Simulation summary

formula & symmetry & system & method & V/N [A^3/atom] & measured \\
\hline
TaNbCuNi & P4mm & - & PET-OMat-S (machine-learned potential) & 15 & - \\
SnZrI6 & R-3 & - & LDA & 36 & - \\
Li3SbSe4 & I-42m & - & PBEsol & 25 & - \\
La3CuSnSe7 & P63 & - & PET-MAD-S 1.6+D3(BJ) (machine-learned potential) & 26 & - \\
Na4H2O2BrCl & Pm & - & vdW-DF-C09 & 16 & - \\
Li2CdI4 & P-42m & - & PBEsol & 35 & - \\
β-cristobalite-type GeO2 & I-42d & biaxial ε∥ = +3%, (001) plane & PET-OMat-S (machine-learned potential) & 17 & unstrained GeO2 (P42/mnm): volume = 9.22 Å³/atom (diffraction) \\
MnIr2Ga & P4/mmm & - & PBEsol & 14 & - \\
RhPdCuAl & F-43m & biaxial ε∥ = +1%, (111) plane & HSE06 & 13 & - \\
Y3Ni2Cu & P4/mmm & - & PET-OMat-S (machine-learned potential) & 20 & - \\
TiVW2 & F-43m & - & PBEsol & 15 & - \\
CsK2BiF6 & R3 & - & SevenNet-l3i5 (machine-learned potential) & 22 & - \\
La4O4BrClI2 & I4mm & - & HSE06 & 26 & - \\
NbS & Pm-3m & - & r²SCAN & 19 & NbS (P-6m2): volume = 15.55 Å³/atom (diffraction) \\
Sn2SiGe5 & Cm & - & HSE06 & 25 & - \\
LaYBi2 & R-3m & -1% biaxial strain in the (10-10) plane & r²SCAN & 34 & - \\
CrAlS3 & Cmc21 & - & rVV10 & 20 & - \\
HfTi2Os3Al6 & Imm2 & - & HISS & 15 & - \\
NbGaPd2 & F222 & - & r²SCAN & 15 & - \\
LaIrSiN & P4/nmm & - & MACE-MPA-0 (machine-learned potential) & 17 & - \\
α-SnS & Pnma & biaxial ε∥ = -2%, (100) plane & LDA & 22 & unstrained SnS (Pnma): volume = 24.19 Å³/atom (diffraction) \\
BaRh3B2 & P6/mmm & biaxial ε∥ = -2%, (0001) plane & SevenNet-0 (machine-learned potential) & 14 & - \\
hexagonal WC & P-6m2 & biaxial ε∥ = +3%, (11-20) plane & r²SCAN & 11 & unstrained WC (P-6m2): volume = 10.32 Å³/atom (diffraction) \\
FeB-type ZrSi & - & - & PET-OMAD-S (machine-learned potential) & 17 & volume = 17.41 Å³/atom (diffraction) \\